First-principles data

| Crystal | Space group | System | Theory | Remark | Result | measured |
|---|---|---|---|---|---|---|
| trigonal InAl₂P₃ | P3m1, No. 156 | - | PBEsol | - | G_Hill 40.34 GPa; VRH Young's modulus 103.5 GPa; elastic stiffness coefficient c11 140.6 GPa; elastic stiffness coefficient c12 52.35 GPa; elastic stiffness coefficient c13 43.94 GPa | - |
| rock-salt LaAs | Fm-3m | - | PET-MAD-S 1.6 (machine-learned potential) | - | G_Hill 44.78 GPa; VRH Young's modulus 108.0 GPa; elastic stiffness coefficient c11 156.5 GPa; elastic stiffness coefficient c12 13.70 GPa; elastic stiffness coefficient c44 32.45 GPa | - |
| galena (PbS) | Fm3̄m, No. 225 | - | PBEsol | - | G_Hill 33.20 GPa; VRH Young's modulus 84.16 GPa; elastic stiffness coefficient c11 149.8 GPa; elastic stiffness coefficient c12 15.62 GPa; elastic stiffness coefficient c44 19.86 GPa; ν_VRH 0.268 | shear modulus 31.9 GPa (galena, 298 K, Voigt-Reuss-Hill average), Young's modulus 70.2 GPa (300 K, from measured sound speeds, ultrasonic pulse-echo), C11 126 GPa (cubic, single crystal, 298 K), C12 29.8 GPa (cubic), C44 25 GPa (galena, single crystal, 298 K), Poisson's ratio 0.27 (polycrystal) |
| orthorhombic MnGeO₄ | Cmmm, No. 65 | - | SevenNet-l3i5 (machine-learned potential) | not the ground state | G_Hill 101.7 GPa; VRH Young's modulus 265.7 GPa | - |
| antiperovskite Co₃AlC | - | - | SevenNet-0 (machine-learned potential) | - | G_Hill 80.94 GPa; VRH Young's modulus 216.9 GPa; elastic stiffness coefficient c11 354.9 GPa; elastic stiffness coefficient c12 161.8 GPa; elastic stiffness coefficient c44 71.95 GPa; ν_VRH 0.340 | - |
| TaMo3As4 | P-6m2 | - | PET-MAD-S 1.6 (machine-learned potential) | - | G_Hill 121.7 GPa; VRH Young's modulus 295.0 GPa; elastic stiffness coefficient c11 275.6 GPa; elastic stiffness coefficient c12 85.51 GPa; elastic stiffness coefficient c13 109.5 GPa; elastic stiffness coefficient c33 410.7 GPa | - |
| rhombohedral Bi₂SSeTe | R3m, No. 160 | - | PET-OMAD-S+D3(BJ) (machine-learned potential) | - | G_Hill 23.68 GPa; VRH Young's modulus 60.88 GPa; elastic stiffness coefficient c11 84.05 GPa; elastic stiffness coefficient c12 30.01 GPa; elastic stiffness coefficient c13 35.75 GPa; elastic stiffness coefficient c33 58.78 GPa | - |
| B3 AgBr | - | - | GFN1-xTB (tight binding) | - | G_Hill 5.59 GPa; VRH Young's modulus 15.99 GPa; elastic stiffness coefficient c11 42.14 GPa; elastic stiffness coefficient c12 35.28 GPa; elastic stiffness coefficient c44 7.77 GPa | AgBr (Fm-3m): shear modulus 8.8 GPa, Young's modulus 25.3 GPa |
| monoclinic TaSi₄Ge₅ | Cm, No. 8 | - | PET-OMat-S (machine-learned potential) | - | G_Hill 26.94 GPa; VRH Young's modulus 71.52 GPa | - |
| HfSSe | P3m1 | - | PET-MAD-S 1.6+D3(BJ) (machine-learned potential) | - | G_Hill 24.17 GPa; VRH Young's modulus 59.71 GPa; elastic stiffness coefficient c11 129.6 GPa; elastic stiffness coefficient c12 26.53 GPa; elastic stiffness coefficient c13 9.54 GPa; elastic stiffness coefficient c33 41.93 GPa | - |
| trigonal In₃GaAl₂N₆ | P3m1, No. 156 | P3m1-ordered, unlike-pair fraction 12% | PET-OMat-S (machine-learned potential) | - | G_Hill 74.53 GPa; VRH Young's modulus 190.7 GPa; elastic stiffness coefficient c11 244.4 GPa; elastic stiffness coefficient c12 92.01 GPa; elastic stiffness coefficient c13 82.92 GPa; elastic stiffness coefficient c33 293.3 GPa | - |
| NbRuCoAl | P4mm | - | SevenNet-0 (machine-learned potential) | doubtful: it relaxed to a cell whose proportions differ from the given one's by over 8% | G_Hill 35.34 GPa; VRH Young's modulus 100.4 GPa; elastic stiffness coefficient c11 249.1 GPa; elastic stiffness coefficient c12 179.8 GPa; elastic stiffness coefficient c13 198.9 GPa; elastic stiffness coefficient c33 254.7 GPa | - |
| cubic GaP | - | 4 GPa | PET-OMat-S+D3(BJ) (machine-learned potential) | - | G_Hill 51.86 GPa; VRH Young's modulus 132.5 GPa; elastic stiffness coefficient c11 145.8 GPa; elastic stiffness coefficient c12 76.27 GPa; elastic stiffness coefficient c44 67.79 GPa | GaP (F-43m) at ambient pressure: shear modulus 56.5 GPa, Young's modulus 140 GPa; GaP (cubic ZnS structure, F-43m) at ambient pressure: C11 141.2 GPa; GaP (cubic, F-43m) at ambient pressure: C44 71.6 GPa (single crystal, 298 K); GaP (zincblende, F-43m): C12 62.53 GPa (single crystal, 300 K, n-type, 1-8e16 cm-3) |
| monoclinic W₂MoGeSi₅ | Cm, No. 8 | - | SevenNet-0 (machine-learned potential) | - | G_Hill 59.22 GPa; VRH Young's modulus 161.9 GPa; ν_VRH 0.367; longitudinal sound velocity vl (polycrystalline) 5.617 km s⁻¹; aggregate shear-wave velocity VS 2.573 km s⁻¹; ΘD (elastic) 358.6 K | - |
| Zn2Hg2SeTe3 | Pmm2 | - | SevenNet-0 (machine-learned potential) | - | G_Hill 12.02 GPa; VRH Young's modulus 32.82 GPa | - |
| trigonal In₃PAsSb | P3m1, No. 156 | - | PBEsol | doubtful: the k-mesh, or the interpolation on it, may be too coarse | G_Hill 21.45 GPa; VRH Young's modulus 56.64 GPa; elastic stiffness coefficient c11 82.36 GPa; elastic stiffness coefficient c12 42.99 GPa; ν_VRH 0.321; calculated Vickers hardness (empirical relation) 3.238 GPa | - |
| monoclinic LiAgCuTe₂ | C2/m, No. 12 | - | SevenNet-0 (machine-learned potential) | doubtful: it relaxed to a cell whose proportions differ from the given one's by over 8% | G_Hill 13.07 GPa; VRH Young's modulus 34.91 GPa | - |
| chalcopyrite MgSiN₂ | - | - | SevenNet-0 (machine-learned potential) | - | G_Hill 87.01 GPa; VRH Young's modulus 223.6 GPa; elastic stiffness coefficient c11 280.4 GPa; elastic stiffness coefficient c12 115.8 GPa; elastic stiffness coefficient c13 148.8 GPa; elastic stiffness coefficient c33 188.9 GPa | MgSiN2 (Pna21): shear modulus 113 GPa (powder), Young's modulus 281 GPa (powder) |
| rhombohedral ordered Sn₃Sb₀.₅As₁.₅ | R3̄m, No. 166 | - | PET-OMat-S (machine-learned potential) | - | G_Hill 5.35 GPa; VRH Young's modulus 15.26 GPa; elastic stiffness coefficient c11 44.59 GPa; elastic stiffness coefficient c12 34.93 GPa; elastic stiffness coefficient c13 25.81 GPa; elastic stiffness coefficient c33 44.93 GPa | - |
| wurtzite HgTe | - | - | PBEsol | - | G_Hill 13.69 GPa; VRH Young's modulus 37.00 GPa; elastic stiffness coefficient c11 60.96 GPa; elastic stiffness coefficient c12 35.54 GPa; elastic stiffness coefficient c13 27.01 GPa; elastic stiffness coefficient c33 72.59 GPa | HgTe (F-43m): shear modulus 14.7 GPa, Young's modulus 39.4 GPa (290 K, Hill average from single-crystal stiffnesses) |
| In3ScN4 | Pm | - | PET-OMat-S (machine-learned potential) | - | G_Hill 52.32 GPa; VRH Young's modulus 137.5 GPa; ν_VRH 0.314; longitudinal sound velocity vl (polycrystalline) 5.725 km s⁻¹; aggregate shear-wave velocity VS 2.982 km s⁻¹; ΘD (elastic) 396.6 K | - |
| trigonal Al₃NP₂ | P3m1, No. 156 | - | PET-OMat-S (machine-learned potential) | - | G_Hill 45.38 GPa; VRH Young's modulus 117.5 GPa; elastic stiffness coefficient c11 147.7 GPa; elastic stiffness coefficient c12 59.55 GPa; elastic stiffness coefficient c13 59.86 GPa; elastic stiffness coefficient c33 213.6 GPa | - |
| cubic NbN | - | - | PET-OMAD-S (machine-learned potential) | - | G_Hill 168.0 GPa; VRH Young's modulus 434.6 GPa; elastic stiffness coefficient c11 688.1 GPa; elastic stiffness coefficient c12 181.5 GPa; elastic stiffness coefficient c44 126.9 GPa; ν_VRH 0.293 | shear modulus 165 GPa (Voigt average of elastic constants measured by neutron scattering), Young's modulus 400 GPa (sound velocity), C11 608 GPa (295 K, neutron scattering), C12 134 GPa (295 K, neutron scattering), C44 117 GPa (295 K, neutron scattering), Poisson's ratio 0.26 (sound velocity) |
| CoFeNi | P3m1 | - | MACE-MPA-0 (machine-learned potential) | - | G_Hill 65.62 GPa; VRH Young's modulus 173.5 GPa; elastic stiffness coefficient c11 278.2 GPa; elastic stiffness coefficient c12 114.2 GPa; elastic stiffness coefficient c13 92.31 GPa; elastic stiffness coefficient c33 309.8 GPa | CoFeNi (alloy, Fm-3m): Young's modulus 174 GPa (isotropic average from single-crystal sound velocities); CoFeNi (fcc, Fm-3m): shear modulus 62.1 GPa |
| trigonal BaCd₂P₂ | P3̄m1, No. 164 | cell parameters taken from BaCd₂As₂ | PET-OMat-S (machine-learned potential) | - | G_Hill 24.28 GPa; VRH Young's modulus 58.41 GPa; elastic stiffness coefficient c11 63.93 GPa; elastic stiffness coefficient c12 13.62 GPa; elastic stiffness coefficient c13 17.59 GPa; elastic stiffness coefficient c33 70.35 GPa | - |
| cubic SnSb | Fm3̄m, No. 225 | cell parameters taken from SnAs | PET-MAD-S 1.6 (machine-learned potential) | - | G_Hill 47.55 GPa; VRH Young's modulus 127.3 GPa; elastic stiffness coefficient c11 284.8 GPa; elastic stiffness coefficient c12 54.60 GPa; elastic stiffness coefficient c44 23.76 GPa | - |
| trigonal In₃GaSe₃S | P3m1, No. 156 | - | PET-OMat-S+D3(BJ) (machine-learned potential) | - | G_Hill 16.93 GPa; VRH Young's modulus 43.03 GPa; elastic stiffness coefficient c11 75.27 GPa; elastic stiffness coefficient c12 27.11 GPa; elastic stiffness coefficient c13 13.60 GPa; elastic stiffness coefficient c33 40.69 GPa | - |
| rhombohedral LaGaO₃ | R3̄c, No. 167 | - | MACE-MPA-0 (machine-learned potential) | - | G_Hill 79.79 GPa; VRH Young's modulus 207.2 GPa; ν_VRH 0.298; longitudinal sound velocity vl (polycrystalline) 6.286 km s⁻¹; aggregate shear-wave velocity VS 3.370 km s⁻¹; ΘD (elastic) 487.6 K | - |
| ScInN2 | P-1 | - | PET-MAD-S 1.6 (machine-learned potential) | - | G_Hill 118.7 GPa; VRH Young's modulus 295.6 GPa; maximum zone-centre phonon frequency ω_max of the modelled cell 613.8 cm^-1; energy difference ΔE with respect to the C2/m ordered configuration -1.133 meV/atom | - |
| tetragonal HgZrO₂Se | P4/mmm, No. 123 | - | MACE-MPA-0 (machine-learned potential) | - | G_Hill 42.69 GPa; VRH Young's modulus 110.6 GPa; elastic stiffness coefficient c11 307.9 GPa; elastic stiffness coefficient c12 72.67 GPa; elastic stiffness coefficient c13 26.62 GPa; elastic stiffness coefficient c33 92.92 GPa | - |
| rhombohedral ordered In₀.₅Al₁.₅O₃ | R3, No. 146 | - | PBEsol | - | G_Hill 116.6 GPa; VRH Young's modulus 296.0 GPa; elastic stiffness coefficient c11 407.7 GPa; elastic stiffness coefficient c12 160.3 GPa; elastic stiffness coefficient c13 111.7 GPa | - |
| tetragonal TiCo₂Al | P4/mmm, No. 123 | - | SevenNet-l3i5 (machine-learned potential) | - | G_Hill 58.67 GPa; VRH Young's modulus 159.8 GPa; elastic stiffness coefficient c11 272.7 GPa; elastic stiffness coefficient c12 131.9 GPa; elastic stiffness coefficient c13 170.5 GPa; elastic stiffness coefficient c33 239.1 GPa | - |